Computed values

| Crystal | Space group | System | Functional | Theoretical direct band gap [eV] | experimental value |
|---|---|---|---|---|---|
| PbGe2Te3 | Immm | - | HSE06@PBE | 0.819 | - |
| BaSrZr2O6 | P4/mmm | - | PBEsol | 3.292 | - |
| ordered Al₀.₇₅Sc₀.₂₅N | P4̄3m | - | HSE06 | 4.842 | - |
| Pb2ZrTiO6 | P4mm | - | HSE06 | 3.828 | - |
| WMo3S4Se4 | P3m1 | -1% biaxial strain in the (0001) plane | WC | 1.042 | - |
| PbTiO₃ | P4mm | - | PBE0 | 3.910 | - |
| SnGeSi14 | P-42m | +4.5% uniaxial strain along [001], other dimensions held | WC | 0.162 | - |
| Sn2Ge3SiN8 | Cm | +1.5% biaxial strain in the (001) plane | HSE06@PBE | 2.156 | - |
| tetragonal BaTiO₃ | - | - | HSE06 | 3.712 | smallest direct gap 3.05 eV (tetragonal, single crystal, 298 K, from k^2 extrapolation, optical absorption edge) |
| ordered Hf₀.₅Ti₀.₅S₂ | P4̄m2 | at 4 GPa | AM05 | 0.295 | - |
| α-BiB₃O₆ | - | - | PBEsol | 4.160 | - |
| WMoSe4 | P-6m2 | +1.2% biaxial strain in the (0001) plane | PBE0@PBE | 2.510 | unstrained WMoSe4 (alloy, P63/mmc): smallest direct gap 1.56 eV (optical absorption at room temperature) |